With r²SCAN+U, we obtain for monoclinic Pt$_2$V$_8$O$_{15}$ (C2/c) an atomic volume of 10.6 Å^3/atom.
Calculations on monoclinic FeNbTe$_3$ (P2$_1$/m) with r²SCAN+rVV10 yield an atomic volume of 26.8 Å^3/atom.
Calculations on CoRu7 (P-6m2) (no spin) with r2SCAN meta-GGA yield an atomic volume of 13.1 Å^3/atom.
Calculations on monoclinic BiSb$_3$S$_6$ (P2$_1$/m) with r²SCAN+rVV10 yield an atomic volume of 25.0 Å^3/atom.
With r2SCAN meta-GGA, we obtain for cubic Sr$_2$AuSb (Fm-3m) an atomic volume of 30.7 Å^3/atom.
Calculations on rhombohedral Zr$_5$As$_2$Te$_4$ (R-3m) with r²SCAN+rVV10 yield an atomic volume of 24.4 Å^3/atom.
With HSE06 hybrid DFT, we obtain for tetragonal In$_2$GeSe (I-42d) an atomic volume of 29.7 Å^3/atom.
Calculations on AcTaO4 (Cmc21) with r2SCAN meta-GGA yield an atomic volume of 14.2 Å^3/atom.
Calculations on Ni3Rh4 (I4/mmm) with r2SCAN meta-GGA yield an atomic volume of 12.6 Å^3/atom.
Experiment gives Sr2CrO4 (Pna21) a volume of 14.80 Å³/atom (diffraction). Calculations on β-Sr$_2$CrO$_4$ with r²SCAN+U yield an atomic volume of 14.7 Å^3/atom.
With r²SCAN+rVV10, we obtain for trigonal SbTe (P-3m1) an atomic volume of 32.4 Å^3/atom.
With r2SCAN meta-GGA, we obtain for orthorhombic Mn$_5$Co$_3$ (Cmmm) an atomic volume of 12.2 Å^3/atom.
With r2SCAN meta-GGA, we obtain for orthorhombic Sc$_3$Ni$_3$Ga (Cmcm) an atomic volume of 16.0 Å^3/atom.
Calculations on triclinic CaAs$_2$P (P-1) with r²SCAN+rVV10 yield an atomic volume of 22.0 Å^3/atom.
Calculations on BaTe2 (I4/mcm) with r2SCAN meta-GGA yield an atomic volume of 39.5 Å^3/atom.
Measurements on Na0.5Li0.5BNH5 (P-1) find a volume of 9.06 Å³/atom (296 K, diffraction). Calculations on triclinic ordered Na$_{0.5}$Li$_{0.5}$BNH$_5$ (P-1) with r2SCAN meta-GGA yield an atomic volume of 8.7 Å^3/atom.
As measured, LiCrSi2O6 (C2/c) has a volume of 10.15 Å³/atom (335 K, diffraction). Calculations on high-temperature clinopyroxene LiCrSi$_2$O$_6$ with r²SCAN+U yield an atomic volume of 10.2 Å^3/atom.
With r²SCAN+rVV10, we obtain for LiAgGa2Se4 (I-4) an atomic volume of 23.7 Å^3/atom.
With r2SCAN meta-GGA, we obtain for FeCo4Ga (P3m1) an atomic volume of 11.4 Å^3/atom.
With r2SCAN meta-GGA, we obtain for NiPd7 (Fm-3m) an atomic volume of 14.5 Å^3/atom.
Calculations on orthorhombic Na$_2$CdCl$_4$ (Pbam) with r²SCAN+rVV10 yield an atomic volume of 23.0 Å^3/atom.
With r2SCAN meta-GGA, we obtain for orthorhombic Y$_3$Rh$_2$Si$_3$ (Cmcm) an atomic volume of 19.1 Å^3/atom.
Calculations on MgFeCr4O8 (F-43m) with HSE06 hybrid DFT yield an atomic volume of 10.4 Å^3/atom.
With r2SCAN meta-GGA, we obtain for cubic Ag$_3$(SeO$_4$)F (P-43m) an atomic volume of 14.8 Å^3/atom.
Calculations on BaBiF5 (C2/c) with r²SCAN+rVV10 yield an atomic volume of 15.6 Å^3/atom.
Calculations on rhombohedral KErSe$_2$ (R-3m) with r²SCAN+rVV10 yield an atomic volume of 27.9 Å^3/atom.
With r2SCAN meta-GGA, we obtain for orthorhombic Sc$_2$TiO$_5$ (Cmc2$_1$) an atomic volume of 12.5 Å^3/atom.
With r2SCAN meta-GGA, we obtain for orthorhombic Sr$_2$Ni$_3$Si$_2$ (Pmma) an atomic volume of 19.0 Å^3/atom.
With r2SCAN meta-GGA, we obtain for hexagonal Sc$_2$NS (P6$_3$/mmc) an atomic volume of 14.4 Å^3/atom.
Calculations on orthorhombic Na$_2$SiP$_2$ (Ibam) with r2SCAN meta-GGA yield an atomic volume of 21.7 Å^3/atom.
Calculations on KGe2N3 (Cmc21) with r²SCAN+rVV10 yield an atomic volume of 13.0 Å^3/atom.
With r2SCAN meta-GGA, we obtain for hexagonal BaSi$_4$O$_9$ (P-6c2) an atomic volume of 12.3 Å^3/atom.